Calculated properties

hexagonal AlBNP (P-6m2), uniaxially strained by -4.5% along [11-20] by PBE+D3(BJ) -> volume per atom 13.6 Å3/atom
orthorhombic Li2MnO2 (Immm) by r2SCAN (remark: not the ground state; doubtful: the run may have ended in a false, metastable or unconverged electronic or spin state) -> volume per atom 9.8 Å3/atom; vs experiment: Li2MnO2 (P-3m1): volume = 9.38 Å³/atom (diffraction)
orthorhombic Ti3Mn3InSb (Amm2), ε_biax = +2.4% in the (001) plane by PBEsol (remark: doubtful) -> volume per atom 15.9 Å3/atom
orthorhombic Sr2Zn3O5 (Immm), at p = 4 GPa by PET-OMAD-S (machine-learned potential) -> volume per atom 12.3 Å3/atom